Crystal  Space group  Method  Result  expt.
LaCuSnSe2S  Cmcm  DFT (r2SCAN)  distance between the nearest copper and sulfur atoms 2.41 angstrom; distance between the nearest copper and selenium atoms 2.47 angstrom; distance between the nearest lanthanum and sulfur atoms 2.89 angstrom; distance between the nearest tin and selenium atoms 3.03 angstrom  -
ordered Ba0.25Ca0.75Br2  R-3m  r²SCAN+rVV10  ⟨q_Bader⟩(Ba) 1.55 e; ⟨q_Bader⟩(Ca) 1.58 e; ⟨q_Bader⟩(Br) -0.78 e  -
Mn4FeGe3  P-31m  DFT (r2SCAN)  magnetic moment 1.88 μ_B/atom  Mn0.8Fe0.2Ge0.6 (alloy, P63/mcm): saturation moment per atom 1.312 μB (Sucksmith balance)
Y2FeGa8  P4/mmm  DFT (r2SCAN)  Ga 4p electron count per atom (filled states) 2.0; centroid of the occupied Ga 4p PDOS (E_F = 0) -3.46 eV  -
Zr2Ni9Sn  P4/mmm  DFT (r2SCAN)  ⟨q_Bader⟩(Zr) 1.57 e; ⟨q_Bader⟩(Ni) -0.41 e; ⟨q_Bader⟩(Sn) 0.55 e  -
AgMn2S4  P2/m  DFT (r2SCAN)  magnetic moment 1.00 μ_B/atom  -
Sr2NiIrIn4  Amm2  DFT (r2SCAN)  ⟨q_Bader⟩(Sr) 1.34 e; ⟨q_Bader⟩(Ni) -0.78 e; ⟨q_Bader⟩(Ir) -1.51 e; ⟨q_Bader⟩(In) -0.10 e  -
Ca6Pd2Si  P-62m  DFT (r2SCAN)  plasma frequency ω_p 2.72 eV; v_F,rms 3.58 ×10⁵ m/s; resistivity–mean free path product (ρλ) 26.0 ×10⁻¹⁶ Ω m²; smallest principal plasma frequency 2.42 eV; maximum plasma frequency 3.23 eV; resistivity × MFP along the best axis 20.1 ×10⁻¹⁶ Ω m²  -
CaRh5P2  Immm  DFT (r2SCAN)  plasma frequency ω_p 3.70 eV; v_F,rms 4.15 ×10⁵ m/s; resistivity–mean free path product (ρλ) 16.6 ×10⁻¹⁶ Ω m²; smallest principal plasma frequency 2.95 eV; maximum plasma frequency 4.06 eV; resistivity × MFP along the best axis 14.1 ×10⁻¹⁶ Ω m²  -
C6H6CuN5  Pmmn  r²SCAN+rVV10  H 1s electron count per atom (filled states) 0.6; centroid of the occupied H 1s PDOS (E_VBM = 0) -6.71 eV  -
BiSbS3  Pnma  r²SCAN+rVV10  b-axis hole effective mass 1.9 m₀; hole effective mass along [100] 2.0 m₀; hole mass parallel to the c-axis 2.5 m₀  -
ordered ZrGe0.25Si0.75  Pm  DFT (r2SCAN)  orbital-resolved DOS at E_F for Zr 4d (eV⁻¹ per Zr atom) 0.33; orbital-resolved DOS at E_F for Ge 4s (eV⁻¹ per Ge atom) 0.005; orbital-resolved DOS at E_F for Ge 4p (eV⁻¹ per Ge atom) 0.054; orbital-resolved DOS at E_F for Si 3p (eV⁻¹ per Si atom) 0.061  -
Pd3AgZn4  Pmmm  DFT (r2SCAN)  zz component of the Ag electric-field-gradient tensor in its principal axis system -1.30 ×10²¹ V/m²; silver electric field gradient (EFG) asymmetry parameter 0.40  -
Rb2SrAs2O6  C2/m  hybrid DFT (HSE06)  calculated VBM–CBM gap 5.14 eV  -
Ba3La2MoO9  P-3m1  DFT (r2SCAN)  E_hull 94 meV atom⁻¹; atomisation energy per atom 6.03 eV per atom; D_calc 5.96 g/cm³  -
BaPt3In4  R-3m  DFT (r2SCAN)  colour parameter L* 85; CIELAB a* (+ red, − green) -2; CIELAB b* 18; C* 18  -
Cs2TlCu2Cl6  C2/m  r²SCAN+rVV10  saturation magnetization 0.034 T; spin polarisation at the Fermi level -100 %  -
HfPd9Ga2  P4/mmm  DFT (r2SCAN)  ρλ product along the least favorable axis 18.9 ×10⁻¹⁶ Ω m²  -
Y6ZnGa2  Immm  DFT (r2SCAN)  orbital-resolved DOS at E_F for Y 4d (eV⁻¹ per Y atom) 0.62; orbital-resolved DOS at E_F for Zn 3d (eV⁻¹ per Zn atom) 0.017; orbital-resolved DOS at E_F for Ga 4s (eV⁻¹ per Ga atom) 0.013; orbital-resolved DOS at E_F for Ga 4p (eV⁻¹ per Ga atom) 0.30  -
La3NiSi2  Pnma  DFT (r2SCAN)  formation enthalpy -0.70 eV per atom  -
Li3Co2H9  P6_3/mmc  r²SCAN + SOC  valence-band spin-splitting energy 0.00 meV; linear spin-splitting coefficient for holes 0.00 eV Å; conduction-band spin splitting 0.00 meV; conduction-band spin-splitting coefficient α 0.00 eV Å  -
Ba2In5Ge3  P-4m2  DFT (r2SCAN)  zz component of the Ba electric-field-gradient tensor in its principal axis system 0.69 ×10²¹ V/m²; barium electric field gradient (EFG) asymmetry parameter 0.69; Ba quadrupolar coupling constant C_Q (absolute value) 3.96 MHz; maximum barium nuclear quadrupole resonance (NQR) frequency 2.13 MHz  -
C22H28MgN2O10  P-1  hybrid DFT (HSE06)  calculated smallest valence-to-conduction band separation at the same k-point 3.66 eV; calculated fundamental gap including spin–orbit effects 3.59 eV  -
V3OF11  P1  hybrid DFT (HSE06)  calculated VBM–CBM gap 3.51 eV  -